crystal, space group, theory, volume [Å³ per atom], measured
CuO₂Y, "C2/m, no. 12", SevenNet-0+D3(BJ) (machine-learned potential), 15.4, -
Ti4CuPt3Al8, I4/mmm, MACE-MPA-0 (machine-learned potential), 15.1, -
Ba₃LaMg₄, "P4/mmm, no. 123", PET-OMAD-S (machine-learned potential), 36.5, -
In2GaAlAs4, Amm2, DFT-PBEsol, 25.4, -
Si, P21/m, DFT (r2SCAN), 20.8, "Si (Fd-3m): volume = 20.02 Å³/atom (298 K, diffraction)"
AgCuSb, I4/mmm, DFT (r2SCAN), 18.8, -
SSe₃SiSn₂, "Cm, no. 8", hybrid DFT (HSE06), 31.2, -
Mg₃O₄Zn, "Imm2, no. 44", r2SCAN+D3(BJ), 10.9, -
Au₂RhSc₃, "P4/mmm, no. 123", DFT-PBEsol, 18.0, -
In₃S₄, "Fd-3m, no. 227", hybrid DFT (HSE06), 24.1, volume = 22.02 Å³/atom (diffraction)
Ti2Ru3Ga, P4/mmm, DFT-PBEsol, 13.9, -
Fe2CoNi4, R3m, PET-OMat-S (machine-learned potential), 11.0, -
CaHgO₂, "P6₃/mmc, no. 194", r2SCAN+D3(BJ)-ATM, 17.1, -
Ni₂Pt₂ScZn, "Imm2, no. 44", PET-OMat-S (machine-learned potential), 15.0, -
Cd₂K₂O₄Sr, "C2/m, no. 12", hybrid DFT (HSE06), 18.9, -
YbPt3, Pm-3m, DFT (LDA), 15.5, volume = 16.99 Å³/atom (diffraction)
Ag₂Sr₂Zn, "C2/m, no. 12", HISS, 28.3, -
Ta₄W₃, "Cm, no. 8", PET-OMAD-S (machine-learned potential), 16.7, -
Br₃Np, "P6₃/m, no. 176", DFT-PBEsol, 28.6, volume = 29.73 Å³/atom (diffraction)
HfSSeTe₂Zr, "C2/m, no. 12", r2SCAN+D3(BJ), 27.2, -
Al₂CuNi, "Fm-3m, no. 225", r2SCAN+rVV10, 12.2, -
S₄V₅, "I4/m, no. 87", MACE-MPA-0 (machine-learned potential), 14.1, volume = 14.47 Å³/atom (diffraction)
Au₆In₂Sn, "C2/m, no. 12", vdW-DF3-opt1, 19.4, -
Se₅Sn₄, "I4/m, no. 87", MACE-MPA-0 (machine-learned potential), 27.9, -
BaGaPd₂, "P6₃/mmc, no. 194", MACE-MPA-0 (machine-learned potential), 24.4, -
AuCa₄Cd₃Zn₈, "Cm, no. 8", MACE-MPA-0 (machine-learned potential), 21.1, -
CeCuOTe, "P4/nmm, no. 129", DFT-PBEsol, 18.7, -
AsSb₃Se₈, "Cm, no. 8", rev-vdW-DF2, 26.4, -
Ga₂NiRh₃, "P4/mmm, no. 123", PET-OMat-S (machine-learned potential), 13.6, -
BiNa₃, "P-3c1, no. 165", PET-OMat-S (machine-learned potential), 31.9, -
Au₂S₅SeSr₂Y₂, "Pm, no. 6", hybrid DFT (HSE06), 24.1, -
rock-salt SnTe, Fm-3m, DFT-PBEsol, 30.9, volume = 31.11 Å³/atom (diffraction)